{"compound": "Sc8C3N", "space_group": "R-3m", "method": "r²SCAN", "atomic volume [Å3/atom]": 17.2}
{"compound": "orthorhombic BiTaO4", "method": "r²SCAN", "atomic volume [Å3/atom]": 13.9, "experiment": "volume 13.72 Å³/atom (diffraction)"}
{"compound": "Cr2SiO4", "space_group": "Fddd", "method": "r²SCAN+U", "atomic volume [Å3/atom]": 11.0, "experiment": "volume 10.89 Å³/atom (diffraction)"}
{"compound": "Nb3Te0.5Ga0.5", "space_group": "Pm-3n", "system": "random substitutional alloy", "method": "r²SCAN", "atomic volume [Å3/atom]": 17.8}
{"compound": "Cu2Ga2Se3S", "space_group": "C2", "method": "r²SCAN", "atomic volume [Å3/atom]": 21.0}
{"compound": "Ag0.746Al0.254", "space_group": "Fm-3m", "system": "random substitutional alloy", "method": "r²SCAN", "atomic volume [Å3/atom]": 16.7}
{"compound": "Bi2SiO5", "space_group": "Cmc21", "method": "r²SCAN", "atomic volume [Å3/atom]": 14.0}
{"compound": "Ge0.75Fe0.25Se2", "space_group": "I-42d", "system": "random alloy", "method": "r²SCAN+rVV10", "atomic volume [Å3/atom]": 25.8}
{"compound": "Ba0.1Sr0.9MoO4", "space_group": "I41/a", "system": "random substitutional alloy", "method": "r²SCAN", "atomic volume [Å3/atom]": 14.8}
{"compound": "Ta0.5Sc0.5B2", "space_group": "P6/mmm", "system": "random substitutional alloy", "method": "r²SCAN", "atomic volume [Å3/atom]": 9.4}
{"compound": "Cr0.25Mn0.75As", "space_group": "P63/mmc", "system": "random substitutional alloy", "method": "r²SCAN", "atomic volume [Å3/atom]": 17.4}
{"compound": "(Gd0.75Ho0.25)2Ti2O7", "space_group": "Fd-3m", "system": "random substitutional alloy", "method": "r²SCAN", "remark": "The cell didn't keep the structure that is given, since the atoms of one kind of site moved 0.09 Å together, so its values are those of a distorted form", "atomic volume [Å3/atom]": 11.9}